Calculated properties

Calculations on the Lu2S2Te(0 1 0) surface (space group Immm, No. 71) (5.2 Å thick film) with DFT-LDA yield an electron affinity of 3.58 eV.
With r2SCAN meta-GGA, we obtain for Fe2Co2Pd (space group I4/mmm, No. 139) a net moment of 1.95 μB per atom.
Calculations on a (100) thin film of Rb2NaMnF6 (approx. thickness 12 Å, H instead of the outermost F) with HSE06 hybrid DFT yield a largest spin moment on one atom of 3.680 μB.
Calculations on a neutral La vacancy in Mg8LaAg4 (space group I4/mmm) (52-atom cell) with r2SCAN-L yield a density of states within about 0.4 eV of the Fermi level of 0.513 states/eV per atom.
With HSE06 hybrid DFT, we obtain for the In2HfO5(0 0 1) surface (space group Cmcm, No. 63) (10.7 Å thick film) a mean distance to the nearest neighbour of 2.026 Å, a distance between the film's outermost nuclei of 8.632 Å and a shortest distance between two atoms of 1.924 Å.
Calculations on neutral interstitial Xe in Ru2Cl5I (space group Amm2, No. 38) (32-atom supercell) with MVS yield a density of states within about 0.4 eV of the Fermi level of 0.625 states/eV per atom.
With PET-OMat-S (machine-learned potential), we obtain for Ba2NiO4 (space group Fmmm, No. 69) a volume of 15.5 Å³ per atom.
Calculations on Sr-åkermanite (Sr2MgSi2O7) (space group P-421m, No. 113) with r2SCAN meta-GGA yield a lattice constant a of 8.013 Å and a lattice constant c of 5.163 Å. As measured, it has a = 8.01, c = 5.164 Å (powder X-ray diffraction).
Calculations on the (010) surface of Ca2CdAsBi (space group Cmc21) (8.1 Å film) with DFT (PBEsol) yield an electron affinity of 2.38 eV.
Calculations on the (001) surface of ZrFe4Si2 (space group P42/mnm) (9.2 Å film) with DFT (PBEsol) yield a surface energy of 2.92 J/m².
Calculations on La5TlSe4 (space group I4/m) with r2SCAN meta-GGA yield an energy of formation of -1.93 eV per atom.
With r2SCAN+SOC, we obtain for TaV2Ga (space group P4/mmm) an energy of formation of -0.18 eV per atom.